WC run on WGeSi (100) surface [I4mm], film thickness 6.6 Å finished: work function = 4.71 eV
GGA-PBE run on delta′-niobium nitride (10-10) surface, film thickness 12.8 Å finished: work function = 3.62 eV [experimental value: NbN (phase not stated): work function 3.92 eV]
LDA run on PbSnO2 [P4mm], sheet, 5 layers (remark: doubtful) finished: work function = 5.35 eV
GGA-PBE run on holmium monosulfide (110) surface [Fm-3m], film thickness 3.9 Å finished: work function = 2.40 eV
LDA run on Sc2Ni2Sn (100) surface [P4/mbm], film thickness 3.5 Å finished: work function = 3.47 eV
GGA-PBEsol run on ZrTiSi2 (100) surface [Pmn2_1], film thickness 3.7 Å finished: work function = 4.10 eV
HSEsol run on La2Co2O3Se2 (100) surface [I4/mmm], film thickness 4.0 Å (remark: not the ground state; doubtful: this k-mesh is coarse for a metal) finished: work function = 4.78 eV
GGA-PBE run on TiNbN2 (11-20) surface [P-6m2], film thickness 4.4 Å finished: work function = 3.74 eV
LDA run on HfMoCN (11-20) surface [P3m1], film thickness 8.9 Å finished: work function = 3.91 eV
rSCAN run on Mg3Au (0001) surface [P6_3/mmc], film thickness 17.1 Å finished: work function = 3.38 eV
revPBE run on Ti3NbCN3 [R3m], (11-20) surface, 7.6 Å film finished: work function = 2.89 eV
r²SCAN run on Y2BiO2 (100) surface [I4/mmm], film thickness 3.9 Å finished: work function = 4.74 eV
GGA-PBE run on MoRu (11-20) surface [P-6m2], film thickness 8.3 Å finished: work function = 4.15 eV
GGA-PBEsol run on Pt2GeSi (100) surface [Pmn2_1], film thickness 3.6 Å finished: work function = 4.90 eV
r²SCAN run on Y2Sc2Si3 (11-20) surface [P-6m2], film thickness 9.4 Å finished: work function = 3.66 eV
GGA-PBEsol run on NbVN2 (11-20) surface [P-6m2], film thickness 7.2 Å finished: work function = 4.01 eV
GGA-PBEsol run on ZrTi3Te4P2, nanosheet (remark: doubtful: the result may have an error that comes from the set-up or the analysis) finished: work function = 5.04 eV
GGA-PBEsol run on Li4Cu2AgAl (11-20) surface [R-3m], film thickness 6.4 Å finished: work function = 3.57 eV
GGA-PBE run on W2MoN3 [P-6m2], (11-20) surface, 7.1 Å film finished: work function = 4.25 eV
r2SCAN+rVV10 run on W [Im-3m], (111) surface, 14.6 Å film finished: work function = 4.36 eV [experimental value: work function 4.47 eV ((111) face)]
GGA-PBEsol run on indium, (111) slab, ca. 9 Å thick, outermost indium exchanged for tungsten finished: work function = 4.36 eV
AM05 run on MnP-type iron monophosphide (100) surface [Pnma], film thickness 10.2 Å (remark: not the ground state) finished: work function = 4.76 eV
RPBE+SOC run on TiSe2, sheet finished: work function = 5.22 eV
LDA run on iron(II) sulfide, lithium incorporated on the iron sublattice in a sheet, dopant: Li, 12.5% finished: work function = 4.93 eV